Simulation summary

With LDA, we obtain for Sb substituting for S in a sheet of Nb2CS2 (25% Sb) a density of states within about 0.4 eV of the Fermi energy of 0.323 states/eV per atom. With GGA-PBE, we obtain for the (11-20) surface of R8 Ge (H-terminated 17.5 Å slab) an excess energy per unit surface area vs. the bulk and free H2 molecules of 0.483 J/m2. With GGA-PBE, we obtain for orthorhombic Zr2AlSb (space group Pmn21) a formation enthalpy of -0.57 eV atom⁻¹. With GGA-PBE, we obtain for monoclinic Sn3SiGe2C6 (space group Cm) a lattice parameter along the a axis of 5.898 Å, a b lattice parameter of 10.22 Å, a unit-cell parameter c of 5.914 Å, a calculated density of 5.943 g/cm³, an average nearest-neighbour interatomic distance of 1.994 Å and a lattice angle β of the conventional cell of 109.4 degrees. With PBE+D3(BJ), we obtain for a nanosheet of trigonal ZrTe2 (space group P-3m1) (layer count 3) an average nearest-neighbour interatomic distance of 2.890 Å, a vertical distance between the top and bottom atoms of 16.84 Å and an average interlayer spacing of 6.585 Å. With LDA, we obtain for a sheet of Sb2Se2Te (remark: doubtful) an E_vac − E_CBM of 4.46 eV. Calculations on a neutral barium-on-zirconium antisite in tetragonal Ba2ZrTiO6 (space group P4mm) (40 atoms/cell) with LDA yield an average outward breathing displacement of the defect's nearest neighbours of 0.200 Å and a maximum host-atom displacement of 0.387 Å. With GGA-PBE, we obtain for the (10-10) surface of wurtzite AlP (film thickness 16.8 Å) a surface formation energy of 0.79 J/m2. Calculations on Ga2AlAsSb2 (space group Cm) with AM05 yield a calculated HOMO-LUMO energy gap ΔEHL of 0.053 eV. Calculations on a neutral nitrogen vacancy (site 3 of 4) in orthorhombic W5MoN6 (space group Pmm2) (pure-element reservoirs, 24-atom supercell) with GGA-PBE yield a defect formation energy of -0.03 eV. Calculations on monoclinic YInScAlN4 (space group P2/m) with revPBE (remark: doubtful) yield a hole effective mass (harmonic mean over directions) of 0.701 m0. Calculations on the (11-20) surface of AgAl (space group P-6m2) (7.4 Å film) with PBE+D3(BJ) (remark: doubtful: it includes the strain energy of another functional's geometry) yield a surface formation energy of 1.28 J/m2. With GGA-PBE, we obtain for monoclinic TaMo2Cu2Al6 (space group Cm) a density of states within about 0.4 eV of the Fermi energy of 0.473 states/eV per atom. Calculations on a neutral oxygen vacancy in tetragonal Ba2CuO2Te (space group P4/mmm) (24 atoms/cell) with GGA-PBE (remark: doubtful) yield a density of states within about 0.4 eV of the Fermi energy of 0.283 states/eV per atom. With PET-OMAD-S (machine-learned potential), we obtain for AlB2-type ScB2 (space group P6/mmm) a cell volume per atom of 9.8 Å³ per atom. Experimentally, it has a volume of 10.08 Å³/atom (diffraction). With optB88-vdW, we obtain for monoclinic Y2Sc2AlIn3N8 (space group P2) (remark: doubtful: it includes the strain energy of another functional's geometry) a mixing energy relative to Y2Sc3In3N8 and Y2Al3In3N8 in the Cmm2 structure of 68.97 meV per atom. With HSE06@PBE, we obtain for the (010) surface of monoclinic GaAlS3 (space group C2/m) (film thickness 5.4 Å) (remark: doubtful: the cells may differ in a second way, such as a distortion that only some of them made, so their differences needn't come from the stated change) a calculated direct band gap of 2.971 eV. With PBE+D3(BJ), we obtain for monoclinic W2MoS4Se2 (space group Cm) an average interlayer spacing of 6.152 Å. Calculations on the (11-20) surface of rhombohedral GeSnSTe (space group R3m) (film thickness 6.3 Å) with LDA (remark: doubtful: it includes the strain energy of another functional's geometry) yield a surface formation energy of 0.47 J/m2. Calculations on a neutral gallium-on-arsenic antisite in rhombohedral GaAlAsBi (space group R3m) (pure-element reservoirs, 28-atom supercell) with PET-OMAD-S (machine-learned potential) yield a defect formation energy of 1.21 eV. Calculations on the (0001) surface of hexagonal La2O3 (space group P-3m1) (18.1 Å film) with PW91 (remark: doubtful: it includes the strain energy of another functional's geometry) yield a surface formation energy of 0.64 J/m2. Calculations on monoclinic ZnSiPAs (space group Cc) with HSE06@PBE yield a calculated maximum bandgap in the neighbourhood of the Fermi energy of 1.796 eV and a calculated HOMO-LUMO energy gap ΔEHL of 1.796 eV. Calculations on a neutral silicon-on-tin antisite in tetragonal HfSnSi2O8 (space group I-4m2) (48 atoms/cell) with revPBE yield a calculated maximum bandgap in the neighbourhood of the Fermi energy of 2.157 eV and a calculated HOMO-LUMO energy gap ΔEHL of 2.157 eV. Calculations on the (110) surface of rock salt LiCl (film thickness 5.4 Å) with PBE+D3 (remark: doubtful: it includes the strain energy of another functional's geometry) yield a surface formation energy of 0.65 J/m2.